Computed values

Compound	Space group	Case	Functional	Volume [Å³ per atom]	measured
GaSF	#156	at 0.5 gigapascals	rVV10	19.4	-
In<sub>2</sub>Al<sub>3</sub>As<sub>3</sub>Sb<sub>2</sub>	#44	-	PBEsol	27.3	-
MnP-type palladium monogermanide	#62	(001) biaxial strain, ε = -1.2%	PBEsol	15.7	unstrained PdGe (Pnma): volume 15.75 Å³/atom (diffraction)
WZnSi2	I-4m2	-	PBEsol	13.8	-
C10H6Tl2F4N4	C2/m	at 1 GPa	HSE06+D3(BJ)	11.8	-
GeSi<sub>5</sub>	#21	(001) biaxial strain, ε = +1.5%	r2SCAN	20.9	-
PtAg<sub>3</sub>Cu<sub>4</sub>	#25	(010) biaxial strain, ε = +1.5%	SevenNet-0 (machine-learned potential)	14.8	-
FeSi (iron monosilicide)	#221	-	PET-MAD-S 1.6 (machine-learned potential)	10.1	-
C2Cl4N3Sb	Cmcm	-	rVV10	20.5	-
Tl<sub>2</sub>PbBr<sub>4</sub>	#12	-	PBEsol	34.7	-
In<sub>2</sub>AlAs<sub>2</sub>Sb	#164	(0001) biaxial strain, ε = -1.5%	r2SCAN	22.7	-
LaSc<sub>3</sub>As<sub>4</sub>Se<sub>4</sub>	#6	(010) biaxial strain, ε = +1.5%	PBEsol	20.9	-